Simulation summary

orthorhombic In2GaAl2As5 (space group Imm2) by r²SCAN+D4 -> volume 24.7 Å³ per atom
monoclinic CaMg4NbO6 (space group C2/m) by r2SCAN meta-GGA -> volume 10.5 Å³ per atom
monoclinic Y4Co2Pd (space group C2/m) by HSE06 hybrid DFT -> volume 21.6 Å³ per atom
monoclinic Ca3V2O8 (space group C2/m) by PET-OMat-S (machine-learned potential) -> volume 13.7 Å³ per atom
tetragonal GeSe2 (space group P4_12_12) by MACE-MPA-0 (machine-learned potential) -> volume 28.4 Å³ per atom
monoclinic RhRu6 (space group C2/m) by DFT (PBEsol) -> volume 13.4 Å³ per atom
orthorhombic Cd3Hg2SeTe4 (space group Imm2) by HSE06 hybrid DFT -> volume 34.1 Å³ per atom
Sc2Hf2CoIrCu2 (space group P-4m2) by DFT (PBEsol) -> volume 16.1 Å³ per atom
tetragonal Hf2Au2In (space group P4_2/mnm) by MACE-MPA-0 (machine-learned potential) -> volume 20.3 Å³ per atom
monoclinic ZrSi2 (space group P2_1/m) by HISS -> volume 16.4 Å³ per atom [measured: ZrSi2 (Cmcm): volume = 16.79 Å³/atom (diffraction)]
monoclinic Zr2CoS4 (space group Cm) by r2SCAN meta-GGA -> volume 19.3 Å³ per atom
monoclinic As2O3 (space group P2_1) by MACE-MPA-0+D3(BJ) (machine-learned potential) -> volume 17.1 Å³ per atom [measured: As2O3 (P21/c): volume = 15.30 Å³/atom (diffraction)]
tetragonal Ag4Cl2IBr (space group I-4) by DFT (PBEsol) -> volume 28.2 Å³ per atom
tetragonal TiVGe (space group P4/nmm) by DFT (PBEsol) -> volume 14.6 Å³ per atom
Y2FeC2 (space group C2/m) by PET-OMat-S (machine-learned potential) -> volume 15.6 Å³ per atom
tetragonal Zr2WSi2 (space group P4/mbm) by HSE06 hybrid DFT -> volume 16.9 Å³ per atom